Simulation summary

With rMS-RPBEl, we obtain for orthorhombic Ag7In intermetallic [Fmmm] a volume of 17.8 Å³/atom.
Calculations on tetragonal MnGa2 intermetallic [P4/mmm] with DFT-PBEsol yield a volume of 15.3 Å³/atom.
With r²SCAN+D3(BJ)-ATM, we obtain for orthorhombic yttrium germanide (YGe3) [Cmcm] (P = 2 GPa) a volume of 19.9 Å³/atom.
Calculations on rhombohedral ruthenium telluride (Ru3Te2) [R32] with DFT (r2SCAN) yield a volume of 19.6 Å³/atom.
With hybrid DFT (HSE06), we obtain for trigonal lanthanum yttrium lutetium oxide (La2Y3LuO9) [P3m1] (ε_biax = -0.8% in the (10-10) plane) a volume of 14.2 Å³/atom.
Calculations on A15 Ti3Ir [Pm-3n] (+1% uniaxial strain along [001]) with r²SCAN+SOC yield a volume of 15.6 Å³/atom. As measured, unstrained Ti3Ir (Pm-3n) has a volume of 15.71 Å³/atom (diffraction).
With DFT-PBEsol, we obtain for tetragonal Fe5BPb2 [I4/mcm] (remark: doubtful: it relaxed to a cell whose proportions differ from the given one's by over 8%) a volume of 14.0 Å³/atom.
Calculations on monoclinic Ni2Fe intermetallic [P2/m] with MACE-MPA-0 (machine-learned potential) yield a volume of 11.3 Å³/atom.
With DFT (r2SCAN), we obtain for hexagonal radium iridium nickel selenide (RaIrNiSe6) [P-6m2] (remark: doubtful: the cell's symmetry or starting geometry may have kept it from a lower structure) a volume of 26.8 Å³/atom.
Calculations on La3Ru2Ga3 [C2/m] with DFT-PBEsol yield a volume of 22.5 Å³/atom.
With hybrid DFT (HSE06), we obtain for tetragonal Fe7Pt intermetallic [I4/mmm] a volume of 13.1 Å³/atom.
Calculations on tetragonal tin titanium lead oxide (Sn2TiPbO6) [P4mm] with MACE-MPA-0 (machine-learned potential) (remark: doubtful: it relaxed to a cell whose proportions differ from the given one's by over 8%) yield a volume of 14.7 Å³/atom.
With DFT-PBEsol, we obtain for tetragonal Pt3PdCo4 intermetallic [P4mm] a volume of 12.8 Å³/atom.
Calculations on tetragonal BaSr2CaMg4Co4Ga8 [I4/mmm] with DFT-PBEsol yield a volume of 20.2 Å³/atom.
With DFT (r2SCAN), we obtain for cubic Ni2CuSn intermetallic [F-43m] a volume of 13.1 Å³/atom. Measurements on Ni2CuSn (Fm-3m) find a volume of 13.05 Å³/atom (diffraction).
Calculations on tetragonal copper aluminum telluride (CuAlTe2) [I-42d] (under uniaxial strain of -0.8% in the [100] direction) with hybrid DFT (HSE06) yield a volume of 27.6 Å³/atom.
Calculations on orthorhombic Na4C4P3N [Fmm2] (ordered, space group Fmm2) with DFT-PBEsol yield a volume of 20.4 Å³/atom.
Calculations on tetragonal barium palladium silicide (BaPd2Si2) [P4/nmm] with HSEsol yield a volume of 19.8 Å³/atom.
Calculations on orthorhombic InSnBi intermetallic [Pnma] with MACE-MPA-0 (machine-learned potential) yield a volume of 30.1 Å³/atom.
Calculations on orthorhombic GeNiSi [Pnma] with PET-OMat-S (machine-learned potential) yield a volume of 14.3 Å³/atom.
With MACE-MPA-0 (machine-learned potential), we obtain for FeB-type hafnium monosilicide a volume of 17.0 Å³/atom. In experiments on it, the volume is 16.97 Å³/atom (diffraction).
Calculations on Ni2SSe [P-4m2] with SevenNet-0 (machine-learned potential) yield a volume of 17.3 Å³/atom.
Calculations on Mg6Rh2Pt [P-3m1] (-1% biaxial strain in the (0001) plane) with DFT-PBEsol yield a volume of 16.3 Å³/atom.
Calculations on tetragonal hafnium manganese arsenide (HfMn2As2) [I4/mmm] (ε_biax = -1% in the (110) plane) with PET-OMat-S (machine-learned potential) yield a volume of 14.9 Å³/atom.